Ni<sub>3</sub>PdAu<sub>2</sub>Zn<sub>2</sub> (Fmmm)
functional: SevenNet-l3i5 (machine-learned potential)
shear modulus (Hill average): 42.75 GPa
Young's modulus (Hill average): 116.8 GPa
highest zone-centre vibration of the computed cell: 229.8 cm⁻¹
Poisson's ratio (Hill average): 0.366
longitudinal speed of sound in a polycrystal: 4.130 km/s
transverse speed of sound in a polycrystal: 1.898 km/s

β-Y2Si2O7 (C2/m)
functional: MACE-MPA-0 (machine-learned potential)
shear modulus (Hill average): 57.62 GPa
Young's modulus (Hill average): 151.0 GPa
Poisson's ratio (Hill average): 0.310
longitudinal speed of sound in a polycrystal: 7.348 km/s
transverse speed of sound in a polycrystal: 3.853 km/s
elastic Debye temperature: 539.4 K
lab value: shear modulus 65 GPa, Young's modulus 170 GPa, Poisson's ratio 0.32

Sc<sub>4</sub>Cu<sub>2</sub>ZnAl (R-3m)
functional: PET-MAD-S 1.6 (machine-learned potential)
shear modulus (Hill average): 41.96 GPa
Young's modulus (Hill average): 106.8 GPa
elastic constant C11: 142.6 GPa
elastic constant C12: 52.74 GPa
elastic constant C13: 40.13 GPa
elastic constant C33: 152.1 GPa

MgHf<sub>4</sub>InN<sub>2</sub> (P-6m2)
functional: PET-OMat-S (machine-learned potential)
shear modulus (Hill average): 67.88 GPa
Young's modulus (Hill average): 171.0 GPa
elastic constant C11: 232.5 GPa
elastic constant C12: 71.14 GPa
elastic constant C13: 67.45 GPa
elastic constant C33: 193.8 GPa

La2Ir2Al3 (C2/m)
functional: PET-OMAD-S (machine-learned potential)
shear modulus (Hill average): 32.60 GPa
Young's modulus (Hill average): 88.21 GPa
Poisson's ratio (Hill average): 0.353
longitudinal speed of sound in a polycrystal: 4.076 km/s
transverse speed of sound in a polycrystal: 1.944 km/s
elastic Debye temperature: 238.1 K

Ba<sub>2</sub>MgAgAl<sub>4</sub> (C2/m)
functional: PET-OMAD-S (machine-learned potential)
shear modulus (Hill average): 22.56 GPa
Young's modulus (Hill average): 55.86 GPa
highest zone-centre vibration of the computed cell: 310.8 cm⁻¹
energy of mixing from BaAgAl2 and BaMgAl2 in the R-3m structure: 5.506 meV/atom
Poisson's ratio (Hill average): 0.238
longitudinal speed of sound in a polycrystal: 4.093 km/s

Na<sub>2</sub>MnBr<sub>2</sub>Cl<sub>2</sub> (Pmm2)
functional: DFT-HSE06
shear modulus (Hill average): 10.24 GPa
Young's modulus (Hill average): 25.61 GPa
largest spin moment on one atom: 4.647 μB
Poisson's ratio (Hill average): 0.251
longitudinal speed of sound in a polycrystal: 3.260 km/s
transverse speed of sound in a polycrystal: 1.881 km/s

Mg<sub>2</sub>AgGaSe<sub>3</sub>S (Cm)
functional: SevenNet-l3i5 (machine-learned potential)
shear modulus (Hill average): 16.11 GPa
Young's modulus (Hill average): 43.47 GPa
highest zone-centre vibration of the computed cell: 318.1 cm⁻¹
energy of mixing from Mg2AgGaS4 and Mg2AgGaSe4 in the I-42m structure: 2.637 meV/atom
Poisson's ratio (Hill average): 0.349
longitudinal speed of sound in a polycrystal: 4.147 km/s

YAgS2 (P212121)
functional: MACE-MPA-0 (machine-learned potential)
shear modulus (Hill average): 23.78 GPa
Young's modulus (Hill average): 62.63 GPa
Poisson's ratio (Hill average): 0.317

Sr<sub>2</sub>RhCoSi<sub>2</sub> (P-4m2)
functional: MACE-MPA-0 (machine-learned potential)
shear modulus (Hill average): 23.93 GPa
Young's modulus (Hill average): 59.71 GPa
elastic constant C11: 106.5 GPa
elastic constant C12: 27.52 GPa
elastic constant C13: 28.48 GPa
elastic constant C33: 33.21 GPa

Li4Ba2Cd4SiGe3 (Cm)
functional: PET-OMat-S (machine-learned potential)
shear modulus (Hill average): 23.92 GPa
Young's modulus (Hill average): 59.23 GPa
highest zone-centre vibration of the computed cell: 317.7 cm⁻¹
energy of mixing from Li2BaCd2Ge2 and Li2BaCd2Si2 in the R-3m structure: 0.979 meV/atom
Poisson's ratio (Hill average): 0.238
longitudinal speed of sound in a polycrystal: 3.691 km/s

Ti8Ta4CoNi3 (I4/mmm)
functional: MACE-MPA-0 (machine-learned potential)
shear modulus (Hill average): 35.87 GPa
Young's modulus (Hill average): 99.87 GPa
highest zone-centre vibration of the computed cell: 243.0 cm⁻¹
energy of mixing from Ti2TaNi and Ti2TaCo in the P4/mmm structure: 1.333 meV/atom
Poisson's ratio (Hill average): 0.392
longitudinal speed of sound in a polycrystal: 4.742 km/s

MnBe<sub>5</sub>Te<sub>6</sub> (Cm)
functional: DFT-HSE06
shear modulus (Hill average): 33.64 GPa
Young's modulus (Hill average): 84.10 GPa
largest spin moment on one atom: 4.565 μB
energy of mixing from BeTe and MnTe in the F-43m structure: 30.23 meV/atom
Poisson's ratio (Hill average): 0.250
longitudinal speed of sound in a polycrystal: 4.485 km/s

Nb8Ge (Fmmm)
functional: PET-OMat-S (machine-learned potential)
shear modulus (Hill average): 35.88 GPa
Young's modulus (Hill average): 100.4 GPa
Poisson's ratio (Hill average): 0.399
longitudinal speed of sound in a polycrystal: 5.058 km/s
transverse speed of sound in a polycrystal: 2.074 km/s
elastic Debye temperature: 266.4 K

Ni<sub>3</sub>Fe<sub>2</sub>Cu<sub>3</sub> (Cmmm)
functional: PET-OMat-S (machine-learned potential)
shear modulus (Hill average): 64.24 GPa
Young's modulus (Hill average): 170.0 GPa
highest zone-centre vibration of the computed cell: 270.4 cm⁻¹
Poisson's ratio (Hill average): 0.323
longitudinal speed of sound in a polycrystal: 5.324 km/s
transverse speed of sound in a polycrystal: 2.722 km/s

CaAg<sub>2</sub>SiSe<sub>4</sub> (I222)
functional: DFT-PBEsol
shear modulus (Hill average): 11.12 GPa
Young's modulus (Hill average): 30.80 GPa
Poisson's ratio (Hill average): 0.384
longitudinal speed of sound in a polycrystal: 3.332 km/s
transverse speed of sound in a polycrystal: 1.445 km/s
elastic Debye temperature: 170.0 K

MnFe2Co8Ni (Cmm2)
functional: MACE-MPA-0 (machine-learned potential)
shear modulus (Hill average): 79.95 GPa
Young's modulus (Hill average): 204.1 GPa
Poisson's ratio (Hill average): 0.276
longitudinal speed of sound in a polycrystal: 5.503 km/s
transverse speed of sound in a polycrystal: 3.059 km/s
elastic Debye temperature: 452.2 K

Hf<sub>4</sub>Ru<sub>5</sub>Sn (P4/mmm)
functional: MACE-MPA-0 (machine-learned potential)
shear modulus (Hill average): 91.18 GPa
Young's modulus (Hill average): 236.2 GPa
elastic constant C11: 334.6 GPa
elastic constant C12: 127.9 GPa
elastic constant C13: 116.3 GPa
elastic constant C33: 338.3 GPa

NiAgCu2 (R3m)
functional: EAM (force field)
shear modulus (Hill average): 30.93 GPa
Young's modulus (Hill average): 85.31 GPa
elastic constant C11: 155.8 GPa
elastic constant C12: 89.52 GPa
elastic constant C13: 88.27 GPa
elastic constant C33: 231.0 GPa

NbPd<sub>4</sub> (I4/m)
functional: SevenNet-l3i5 (machine-learned potential)
shear modulus (Hill average): 55.25 GPa
Young's modulus (Hill average): 151.8 GPa
elastic constant C11: 253.5 GPa
elastic constant C12: 155.8 GPa
elastic constant C13: 184.4 GPa
elastic constant C33: 246.7 GPa

HfTi<sub>3</sub>Zr<sub>4</sub>O<sub>4</sub> (P3m1)
functional: MACE-MPA-0 (machine-learned potential)
shear modulus (Hill average): 76.50 GPa
Young's modulus (Hill average): 201.7 GPa
elastic constant C11: 289.0 GPa
elastic constant C12: 121.5 GPa
elastic constant C13: 138.4 GPa
elastic constant C33: 292.9 GPa

Al<sub>3</sub>GaBi<sub>4</sub>S<sub>8</sub> (P-1)
functional: MACE-MPA-0 (machine-learned potential)
shear modulus (Hill average): 25.34 GPa
Young's modulus (Hill average): 68.48 GPa
highest zone-centre vibration of the computed cell: 365.5 cm⁻¹
energy of mixing from AlBiS2 and GaBiS2 in the C2/c structure: -1.937 meV/atom
Poisson's ratio (Hill average): 0.351
longitudinal speed of sound in a polycrystal: 4.407 km/s

chalcopyrite ZnSiAs2 (I-42d)
functional: PET-OMAD-S (machine-learned potential)
shear modulus (Hill average): 43.70 GPa
Young's modulus (Hill average): 108.8 GPa
elastic constant C11: 111.1 GPa
elastic constant C12: 50.94 GPa
elastic constant C13: 52.00 GPa
elastic constant C33: 108.5 GPa

TiRu<sub>4</sub>Si<sub>2</sub>Ge (Pmmm)
functional: DFT-PBEsol
shear modulus (Hill average): 108.6 GPa
Young's modulus (Hill average): 285.5 GPa
energy of mixing from TiRu4Si3 and TiRu4Ge3 in the Pmmm structure: 10.76 meV/atom
Poisson's ratio (Hill average): 0.315
longitudinal speed of sound in a polycrystal: 6.593 km/s
transverse speed of sound in a polycrystal: 3.427 km/s